First-principles data

W6Ta [C2/m], (001)-oriented surface, 7.0 Å slab | PBEsol | density of states N(E) averaged over approximately E_F ± 0.2 eV: 0.777 states/eV per atom
CsCl-type cesium auride [Pm-3m], (110)-oriented surface, 6.2 Å slab | PBEsol | ionization potential: 3.87 eV; vs measured: CsAu (Pm-3m): ionisation energy = 4 eV (photoemission threshold)
GaAl2AsSb2 [P3m1], (11-20) surface, 8.6 Å film | PBEsol | ionization potential: 4.79 eV
wurtzite aluminum nitride | HSE06@PBE | calculated lowest direct bandgap: 5.600 eV; vs measured: band gap = 6.2 eV (adamantine, 300 K)
Zr2GeSi3 [C2/m], (001)-oriented surface, 22.3 Å slab | PBE | density of states N(E) averaged over approximately E_F ± 0.2 eV: 0.228 states/eV per atom
PdSeS [P21/c], iodine dopant on a selenium site, 1 out of 8 | LAK (remark: doubtful: it includes the strain energy of another functional's geometry) | energy of substitution: 0.96 eV
W2SeTe3 [P3m1], Ta substituting for W (next to 3 Se and 3 Te), 25% Ta | PBEsol (remark: doubtful: the moment doesn't fit the electron count, so bands are partly filled on this k-mesh) | total spin magnetic moment of the cell: 0.561 μB | maximum local spin moment: 0.495 μB
NbSrKPO6 [F-43m], tantalum dopant on a niobium site, 1 out of 4 | PBEsol | energy of substitution: 0.00 eV
GaAlN2 [P4/mmm], (110) surface, 4.1 Å film | rSCAN | calculated band gap: 1.47 eV
alpha-PbO2-type germanium dioxide | PBEsol | total (electronic + ionic) dielectric constant: 14.1; vs measured: GeO2 (P42/mnm): static permittivity = 14.5 (single crystal, in the basal plane, infrared reflectance)
Al6PAs2Sb3 [P3m1], neutral Al-on-Sb antisite (site 1 of 3), 48-atom cell | PBEsol | calculated highest occupied to lowest unoccupied eigenvalue gap: 0.000 eV
SnTiSr2O6 [I4/m] | r2SCAN0 | calculated band gap: 5.49 eV
wurtzite gallium phosphide [P63mc], (10-10)-oriented surface, 6.7 Å slab | HSE06@PBE | ionization potential: 5.78 eV; vs measured: GaP (F-43m): ionisation energy = 6 eV (approximate)
Ge2P2Te [P-3m1], sheet, 2 layers | PBE+D3(BJ) | mean nearest-neighbour (NN) spacing: 2.428 Å | out-of-plane distance between the outermost atoms: 17.84 Å | average spacing between adjacent layers: 10.10 Å
Zn2HgMgS4 [P3m1], (11-20)-oriented surface, 7.8 Å slab | PBEsol | E_vac − E_CBM: 4.12 eV
MgO [Fm-3m], neutral He interstitial, 32-atom cell, O-rich | rev-vdW-DF2 | defect formation energy: 3.38 eV
α-PtO2 [P-3m1], sheet, 4 layers | PBE+D3(BJ) | mean nearest-neighbour (NN) spacing: 2.042 Å | out-of-plane distance between the outermost atoms: 14.49 Å | average spacing between adjacent layers: 4.199 Å
PdPtSi [P-62m] | PBE | unit-cell parameter a: 6.461 Å | lattice parameter c: 3.662 Å | ρ: 12.40 g/cc | mean nearest-neighbour (NN) spacing: 2.458 Å | closest atom–atom distance: 2.395 Å
MoSn3W4S16 [P-6m2] | PET-MAD-S 1.6 (machine-learned potential) (remark: doubtful: it includes the strain energy of another functional's geometry) | energy of mixing ΔE_mix (reference states: WMoS4 and WSnS4, both in space group P-6m2): 76.46 meV/atom
C15b Laves phase Ni4MgCa | PBEsol | density of states N(E) averaged over approximately E_F ± 0.4 eV: 0.908 states/eV per atom
CrMnO4 [P21/m], N substituting for O (next to 2 Cr and 1 Mn), 12.5% N | PBEsol | unit-cell parameter a: 4.666 Å | length of lattice vector b: 2.840 Å | lattice parameter c: 9.117 Å | average bond length at the dopant site (3 nearest neighbors): 1.844 Å | change in average atomic volume: -0.225 %
niobium phosphide (NbP) [I41md], (110)-oriented surface, 8.3 Å slab | PW91 (remark: doubtful: it includes the strain energy of another functional's geometry) | γ_surf: 2.15 J/m2
NbTaO5 [Pmm2], neutral missing oxygen atom (site 2 of 7), 28-atom supercell, referenced to the pure elements | PBEsol (remark: doubtful: it includes the strain energy of another functional's geometry) | defect formation energy: 5.59 eV
Cu5Ca [P6/mmm] | PBEsol | ρ: 6.806 g/cc | mean nearest-neighbour (NN) spacing: 2.539 Å | unit-cell parameter a: 5.029 Å | lattice parameter c: 3.986 Å | mean Cu–neighbor distance (6 nearest neighbors): 2.475 Å; vs measured: a = 5.1, c = 4.1 Å (Cu5Ca type)
V6Bi3Sb [R3m] | PET-MAD-S 1.6 (machine-learned potential) | formation enthalpy: 0.05 eV per atom
1T-PtSe2 [P-3m1], neutral Pt vacancy, 27-atom cell, Pt-rich | LAK (remark: doubtful: it includes the strain energy of another functional's geometry) | defect formation energy: 2.13 eV
GaInSe2 [R3m] | PBE+D3(BJ) (remark: without LO-TO splitting) | highest-frequency Γ mode without LO–TO splitting: 263 1/cm
VMnO3 [R3c] | PBEsol | calculated band gap: 0.00 eV
Ga4InAs4Sb [R3m] | PET-OMat-S+D3(BJ) (machine-learned potential) | elastic constant C44: 27.91 GPa | isotropic Poisson ratio (VRH): 0.273 | empirical-model Hv: 4.743 GPa | speed of sound (longitudinal, polycrystalline): 4.333 km/s | transverse wave speed c_T in a polycrystalline solid: 2.420 km/s | elastic Debye temperature θ_D: 273.5 K
Al2SrSi2 [P-3m1] | PBE | density of states N(E) averaged over approximately E_F ± 0.4 eV: 0.145 states/eV per atom
tantalum nitride (TaN) [P-62m], (10-10)-oriented surface, 7.5 Å slab | PBEsol | γ_surf: 2.98 J/m2
Ti2HfN3 [P2/m] | MACE-MPA-0 (machine-learned potential) | volume per atom: 10.4 Å³/atom